## CrSO4 (space group C2/c)
PBEsol results
speed of sound (shear waves, polycrystal): 2.244 km s⁻¹
elastic Debye temperature θ_D: 306.0 K

## TaNbN2 (space group Pm), Pm order with 42% unlike pairs
SevenNet-0 (machine-learned potential) results
speed of sound (shear waves, polycrystal): 2.701 km s⁻¹
elastic Debye temperature θ_D: 399.8 K

## MnFeCo3Ni2Pd (space group C2/c)
PET-OMat-S (machine-learned potential) results
speed of sound (shear waves, polycrystal): 2.922 km s⁻¹
elastic Debye temperature θ_D: 427.1 K

## VMoP2 (space group P3m1)
PET-MAD-S 1.6 (machine-learned potential) results
speed of sound (shear waves, polycrystal): 4.815 km s⁻¹
elastic Debye temperature θ_D: 658.8 K

## Ti2PtSiGe (space group Immm)
PET-OMat-S (machine-learned potential) results
speed of sound (shear waves, polycrystal): 3.057 km s⁻¹
elastic Debye temperature θ_D: 406.9 K

## Ti5CuNi2 (space group P4_2/mmc)
EAM (force field) results
speed of sound (shear waves, polycrystal): 2.383 km s⁻¹
elastic Debye temperature θ_D: 322.3 K

## V6TeSe (space group P3)
MACE-MPA-0 (machine-learned potential) results
speed of sound (shear waves, polycrystal): 2.603 km s⁻¹
elastic Debye temperature θ_D: 361.6 K

## ZrFe2Sb (space group P6_3/mmc)
PBEsol results
remark: not the ground state
speed of sound (shear waves, polycrystal): 2.943 km s⁻¹
elastic Debye temperature θ_D: 391.6 K

## MgSiAsP (space group P1), P1 order with 58% unlike pairs
SevenNet-0 (machine-learned potential) results
speed of sound (shear waves, polycrystal): 2.751 km s⁻¹
elastic Debye temperature θ_D: 325.3 K

## MgTiZnGa (space group Pmmm)
vdW-DF-C09 results
speed of sound (shear waves, polycrystal): 3.447 km s⁻¹
elastic Debye temperature θ_D: 452.3 K

## Cu4CdHgBr8 (space group Amm2)
PBEsol results
speed of sound (shear waves, polycrystal): 1.175 km s⁻¹
elastic Debye temperature θ_D: 131.9 K

## Y3Sc3C2 (space group C2/m), C2/m order with 61% unlike pairs
PBEsol results
speed of sound (shear waves, polycrystal): 3.113 km s⁻¹
elastic Debye temperature θ_D: 368.8 K

## RbNbCl6 (space group C2/m)
PBEsol results
remark: doubtful: it relaxed to a cell whose proportions differ from the given one's by over 8%
speed of sound (shear waves, polycrystal): 1.282 km s⁻¹
elastic Debye temperature θ_D: 140.6 K

## Fe4GaAl5 (space group P4/mmm), spins ferromagnetic
PBEsol results
speed of sound (shear waves, polycrystal): 3.803 km s⁻¹
elastic Debye temperature θ_D: 546.1 K

## Rb2K2Zn2SiGe (space group Cm), Cm order with 67% unlike pairs
PET-MAD-S 1.6 (machine-learned potential) results
speed of sound (shear waves, polycrystal): 1.579 km s⁻¹
elastic Debye temperature θ_D: 164.0 K

## AuPd3 (space group Cmmm)
PBEsol results
speed of sound (shear waves, polycrystal): 1.859 km s⁻¹
elastic Debye temperature θ_D: 252.6 K

## Mg2CdSnSe4 (space group Fmmm)
SevenNet-l3i5 (machine-learned potential) results
speed of sound (shear waves, polycrystal): 2.242 km s⁻¹
elastic Debye temperature θ_D: 260.2 K

## TiAlN2 (space group Cm)
MACE-MPA-0 (machine-learned potential) results
speed of sound (shear waves, polycrystal): 4.433 km s⁻¹
elastic Debye temperature θ_D: 672.7 K

## AuSnSb (space group F-43m)
PBEsol results
speed of sound (shear waves, polycrystal): 1.252 km s⁻¹
elastic Debye temperature θ_D: 143.8 K

## PdSnSe4 (space group P21/c)
r2SCAN+rVV10 results
speed of sound (shear waves, polycrystal): 1.422 km s⁻¹
elastic Debye temperature θ_D: 166.6 K

## CuCd2ScTe4 (space group Aem2)
PET-OMAD-S (machine-learned potential) results
speed of sound (shear waves, polycrystal): 1.417 km s⁻¹
elastic Debye temperature θ_D: 150.5 K

## YMnFeSi2 (space group F222), F222 order
PET-OMat-S (machine-learned potential) results
speed of sound (shear waves, polycrystal): 3.390 km s⁻¹
elastic Debye temperature θ_D: 453.4 K

## Li3UO4 (space group P2/c)
SevenNet-l3i5 (machine-learned potential) results
speed of sound (shear waves, polycrystal): 2.175 km s⁻¹
elastic Debye temperature θ_D: 324.4 K

## RuAl2 (space group Cmcm)
r2SCAN results
speed of sound (shear waves, polycrystal): 4.024 km s⁻¹
elastic Debye temperature θ_D: 556.1 K
expt.: RuAl2 (orthorhombic TiSi2 type, Fddd): Debye temperature 520 K (ceramic, from elastic constants, ultrasonic pulse echo)

## Cd6STe5 (space group P3m1)
PBEsol results
speed of sound (shear waves, polycrystal): 1.553 km s⁻¹
elastic Debye temperature θ_D: 162.9 K

## MnFe2SiGe (space group Pm)
PET-OMat-S (machine-learned potential) results
speed of sound (shear waves, polycrystal): 3.247 km s⁻¹
elastic Debye temperature θ_D: 460.7 K

## CrFe5Cu2 (space group I4/mmm)
PBEsol results
remark: doubtful
speed of sound (shear waves, polycrystal): 3.408 km s⁻¹
elastic Debye temperature θ_D: 511.2 K

## Cs2PdO2 (space group Immm), on the lattice of Rb2PdO2
r2SCAN results
speed of sound (shear waves, polycrystal): 2.337 km s⁻¹
elastic Debye temperature θ_D: 297.7 K

## InAl4P2As3 (space group I-4m2)
PBEsol results
speed of sound (shear waves, polycrystal): 3.208 km s⁻¹
elastic Debye temperature θ_D: 375.3 K

## Cu2HgPbS3Se (space group Cc)
PET-OMAD-S (machine-learned potential) results
speed of sound (shear waves, polycrystal): 1.555 km s⁻¹
elastic Debye temperature θ_D: 185.6 K

## CaYFe2O5 (space group P4/mmm)
HSE06 results
speed of sound (shear waves, polycrystal): 3.566 km s⁻¹
elastic Debye temperature θ_D: 517.1 K

## ZnSnCl6 (space group P3)
PET-MAD-S 1.6+D3(BJ) (machine-learned potential) results
speed of sound (shear waves, polycrystal): 1.739 km s⁻¹
elastic Debye temperature θ_D: 202.8 K